{"compound": "CaHSeI", "space_group": "P63mc", "method": "r2SCAN+rVV10", "average volume per atom [Å³ per atom]": 29.1}
{"compound": "ZrCl2", "space_group": "P63/mmc", "observed": "ZrCl2 (R3m): volume = 21.33 Å³/atom (diffraction)", "method": "r2SCAN+D4", "average volume per atom [Å³ per atom]": 21.9}
{"compound": "orthorhombic InSr2N", "space_group": "#63", "method": "r2SCAN+rVV10", "average volume per atom [Å³ per atom]": 25.6}
{"compound": "orthorhombic BiPbTlBa", "space_group": "#47", "method": "r2SCAN+rVV10", "average volume per atom [Å³ per atom]": 33.0}
{"compound": "elpasolite (dipotassium sodium hexafluoroaluminate)", "observed": "volume = 13.36 Å³/atom (diffraction)", "method": "DFT (r2SCAN)", "average volume per atom [Å³ per atom]": 13.2}
{"compound": "hexagonal AuAg3Ca3P2", "space_group": "#189", "method": "DFT (r2SCAN)", "average volume per atom [Å³ per atom]": 20.7}
{"compound": "wurtzite-derived orthorhombic zinc tin nitride", "space_group": "#33", "method": "DFT (r2SCAN)", "average volume per atom [Å³ per atom]": 13.5}
{"compound": "orthorhombic Ru6ThGdB4", "space_group": "#47", "method": "DFT (r2SCAN)", "average volume per atom [Å³ per atom]": 13.3}